Simulation summary

Within DFT-PBE, rhombohedral HgMgSe5Zn3 (space group No. 160) is found to have an atomic volume of 26 Å3/atom.
Within DFT-PBE, trigonal AlGaInP3 (space group No. 156) is found to have a calculated bandgap of 1.0 eV.
Within DFT (r2SCAN), Ge3Si (space group P63mc) (+4.5% shear strain between [0001] and [1-100]) (remark: without LO-TO splitting) is found to have a highest phonon wavenumber at q = 0 (without LO–TO splitting) of 406 cm⁻¹.
Within DFT (r2SCAN), orthorhombic O2Si (space group No. 46) (remark: doubtful: it includes the strain energy of another functional's geometry) is found to have an enthalpy of formation of -3.0 eV/atom. Experimentally, O2Si (α-quartz, P3121) has a formation enthalpy of -911 kJ/mol (298 K).
Within DFT (r2SCAN), rhombohedral BiO3Ru (space group No. 160) is found to have a DOS near E_F (about ±0.2 eV) of 0.647 states/eV per atom.
hexagonal GeHfO4 (space group No. 187) was studied in LAK, where its calculated bandgap equals 4.7 eV.
orthorhombic CoFe2Ni4Pt (space group No. 47) (strained +1.5% in shear between [100] and [010]) was studied in LAK, where its DOS near E_F (about ±0.2 eV) equals 0.325 states/eV per atom, its near-E_F spin polarization equals -25.05 % and its highest spin moment of any atom equals 3.212 μ_B.
monoclinic As4Fe4KSr (space group No. 12) (ε_[001] = +1%, uniaxial) was studied in DFT-PBEsol (remark: doubtful), where its unit-cell parameter a equals 12.76 Å.
Sc2GaAlO6 (space group P-6m2) (-2% biaxial strain in the (0001) plane) was studied in DFT (LDA), where its calculated bandgap equals 3.4 eV.
orthorhombic CrO4Ta (space group No. 31) (NSP calculation) was studied in vdW-DF-C09 (remark: doubtful: it includes the strain energy of another functional's geometry), where its E − E(FM start) equals 734.1 meV per Cr atom.
Y2GaInN4 (space group I-4m2) was studied in PET-MAD-S 1.6 (machine-learned potential), where its enthalpy of formation equals -1.0 eV/atom.
IrNi3Si4 (space group Pm) was studied in PET-OMat-S (machine-learned potential), where its enthalpy of formation equals -0.5 eV/atom.
orthorhombic InPd2Sb (space group No. 51) was studied in PET-OMat-S (machine-learned potential), where its atomic volume equals 20 Å3/atom.
Within vdW-DF, tetragonal C2HfTa (space group No. 115) ((100) biaxial strain, ε_∥ = +2%, ε_⊥ = 0) is found to have a DOS near E_F (about ±0.2 eV) of 0.362 states/eV per atom, a mean Fermi velocity ⟨v_F⟩ of 5.534 10⁵ m/s, a strain energy per atom of 15.80 meV atom⁻¹ and a half-trace of the in-plane stress tensor (compression negative) of 7.862 GPa.
Within DFT-PBE, cubic CdF2 (space group No. 225) (in the HgF2 lattice) is found to have an isotropic Poisson ratio (VRH) of 0.390. In experiments on unstrained CdF2 (fluorite, Fm-3m), the Poisson's ratio is 0.358 (295 K, Hill average of single-crystal constants, ultrasonic pulse).
ScBi2AlO6 (space group R3) was studied in DFT-PBE, where its density ρ equals 5.927 g/cc, its average nearest-neighbor distance ⟨d_NN⟩ equals 1.991 Å, its unit-cell parameter a equals 5.268 Å, its c equals 20.49 Å and its average distance from the Bi site to its 6 nearest neighbors equals 2.821 Å.
Mg6Se5Te (space group R3) was studied in DFT (LDA), where its electron effective mass equals 0.18 m0.
trigonal S5SeSn2V (space group No. 156) was studied in rev-vdW-DF2, where its atomic volume equals 22 Å3/atom.
Within DFT-PBEsol, monoclinic Co3Ni2Si10 (space group No. 12) is found to have an enthalpy of formation of -0.6 eV/atom.
Within rev-vdW-DF2, hexagonal BInN2 (space group No. 187) is found to have an atomic volume of 15 Å3/atom.
Within DFT-PBEsol, rutile-type O2Rh is found to have an atomic volume of 10 Å3/atom.
Within DFT-PBE, rhombohedral Ga4InN5 (space group No. 166) (remark: doubtful: it includes the strain energy of another functional's geometry) is found to have an enthalpy of formation of 0.1 eV/atom.
Within AM05, tetragonal AgTa (space group No. 129) (in the ZrAg lattice) is found to have a DOS near E_F (about ±0.2 eV) of 0.872 states/eV per atom and a mean Fermi velocity ⟨v_F⟩ of 3.986 10⁵ m/s.
wurtzite InP (space group P63mc) was studied in DFT (LDA), where its calculated bandgap equals 0.6 eV. As measured, InP (P63mc) has a band gap of 1.42 eV (nanostructure, 300 K, photoluminescence).
Within PET-OMAD-S (machine-learned potential), TaVO5 (space group Cm) (+1.5% uniaxial strain along [100]) is found to have a strain energy per atom of 1.616 meV atom⁻¹ and a longitudinal stress in uniaxial tension (+) or compression (−) of 2.720 GPa.
tetragonal Ba2O6RuSn (space group No. 123) ((001)-plane biaxial strain: +1%) was studied in DFT-PBEsol (remark: doubtful), where its net magnetic moment μ equals 0.2 μB/atom.
rhombohedral MoO6TaV2 (space group No. 146) (ε_[0001] = +0.5%, uniaxial) was studied in DFT-PBE, where its DOS near E_F (about ±0.2 eV) equals 0.440 states/eV per atom, its near-E_F spin polarization equals 75.10 %, its highest spin moment of any atom equals 1.469 μ_B, its strain energy per atom equals 0.117 meV atom⁻¹ and its longitudinal stress in uniaxial tension (+) or compression (−) equals 1.077 GPa.
rhombohedral Ge2HfSn (space group No. 160) was studied in DFT-PBEsol, where its atomic volume equals 28 Å3/atom.
Within DFT (LDA), tetragonal BiNbO6Sr2 (space group No. 123) is found to have a DOS near E_F (about ±0.2 eV) of 0.134 states/eV per atom.
Within DFT-PBE, trigonal FHgMgN (space group No. 156) is found to have an elastic stiffness c44 of 23.32 GPa, an isotropic Poisson ratio (VRH) of 0.352, a polycrystalline longitudinal sound velocity of 3.867 km/s, an isotropic aggregate V_S of 1.845 km/s and a Debye temperature Θ_D from the average sound velocity of 242.0 K.
Within WC, cubic GeMg2 (remark: doubtful: the gap is so narrow that the bands may be crossed or inverted) is found to have a calculated E_g^dir of 1.045 eV. Measurements on it find a smallest direct gap of 1.64 eV (antifluorite, E0 transition at k = 0, tentative assignment, electroreflectance).
Within rigid-ion Morse (force field), monoclinic O8Si3Sn (space group No. 10) (+1.5% [001] uniaxial strain, lateral dimensions fixed) is found to have a strain energy per atom of 2.927 meV atom⁻¹ and a longitudinal stress in uniaxial tension (+) or compression (−) of 6.699 GPa.